At the rVV10 level, trigonal SbS in P-3m1 shows an atomic volume of 26.4 Å^3/atom.

At the r2SCAN+SOC level, orthorhombic ordered PbGe₀.₂₅Sn₀.₇₅ in Cmm2 (+3.6% uniaxial strain along [001]) shows an atomic volume of 37.3 Å^3/atom.

According to rMS-RPBEl, cubic ZrPtPdZn in F-43m has an atomic volume of 16.4 Å^3/atom.

According to PBEsol+U, tetragonal gallium vanadate (GaVO₄) in I-4 has an atomic volume of 19.6 Å^3/atom.

According to PET-OMAD-S (machine-learned potential), tetragonal BaAl₂Te₄ in I422 has an atomic volume of 34.0 Å^3/atom. Experimentally, BaAl2Te4 (P4/nbm) has a volume of 34.77 Å³/atom (diffraction).

According to vdW-DF3-opt2, hexagonal NaGeSb in P6₃mc has an atomic volume of 27.7 Å^3/atom.

At the optB88-vdW level, monoclinic Pt₃Se₄Te₂ in C2/m shows an atomic volume of 24.0 Å^3/atom.

At the HSE06 level, tetragonal ordered Mg₀.₂₅Hg₀.₅Zn₀.₂₅Te in P-4m2 shows an atomic volume of 33.3 Å^3/atom.

At the r2SCAN-L level, Ca3SnPb2Te6 in C2/m shows an atomic volume of 33.3 Å^3/atom.

At the revTPSS level, fluorite-type AuIn₂ (+0.75% uniaxial strain along [110]) shows an atomic volume of 23.3 Å^3/atom. In the lab, unstrained AuIn2 (Fm-3m) shows a volume of 22.91 Å³/atom (diffraction).

At the PBEsol level, orthorhombic Ba₂SrCdS₄ in Cmmm shows an atomic volume of 28.1 Å^3/atom.

At the HSE06 level, cubic dicobalt silicide (Co₂Si) in Fm-3m (+1% biaxial strain in the (001) plane) shows an atomic volume of 11.9 Å^3/atom. As measured, unstrained Co2Si (Pnma) has a volume of 10.89 Å³/atom (diffraction).

At the PET-OMat-S (machine-learned potential) level, orthorhombic La₂PtAg₃ in Pmm2 shows an atomic volume of 24.7 Å^3/atom.

At the r2SCAN level, orthorhombic Ag₂SbOF₅ in Imm2 shows an atomic volume of 18.8 Å^3/atom.

According to HSE06, monoclinic ordered Cd₀.₅Hg₀.₅Se₀.₅Te₀.₅ in Pm (+0.8% uniaxial strain along [001]) has an atomic volume of 32.3 Å^3/atom.

According to HSE06, trigonal BaMgCu₂Si₂ in P-3m1 has an atomic volume of 19.8 Å^3/atom.

According to r2SCAN, GaAl2P2As in Imm2 has an atomic volume of 21.2 Å^3/atom.

At the PET-MAD-S 1.6+D3(BJ) (machine-learned potential) level, tetragonal TaNO in I4₁md shows an atomic volume of 12.8 Å^3/atom. Measurements on TaNO (P21/c) find a volume of 10.76 Å³/atom (diffraction).

According to MACE-MPA-0 (machine-learned potential), LuAgOSe in P4/nmm has an atomic volume of 18.0 Å^3/atom.

At the r2SCAN level, tetragonal Mn₂GeSe₄ in I-42m (remark: doubtful: it relaxed to a cell whose proportions differ from the given one's by over 8%) shows an atomic volume of 26.4 Å^3/atom. Experiment gives Mn2GeSe4 (Pnma) a volume of 23.35 Å³/atom (diffraction).

According to r2SCAN, trigonal ordered GaSb₀.₇₅As₀.₂₅ in P3m1 has an atomic volume of 27.3 Å^3/atom.

According to r2SCAN, hexagonal rubidium cadmium chloride (RbCdCl₃) in P6₃/mmc has an atomic volume of 29.2 Å^3/atom. Measurements on RbCdCl3 (Pnma) find a volume of 26.90 Å³/atom (diffraction).

According to LDA, RbAu in Fm-3m has an atomic volume of 36.8 Å^3/atom. In the lab, RbAu (Pm-3m) shows a volume of 34.64 Å³/atom (diffraction).

At the PET-OMat-S (machine-learned potential) level, cubic lead indium niobate (Pb₂InNbO₆) in Fm-3m shows an atomic volume of 14.3 Å^3/atom.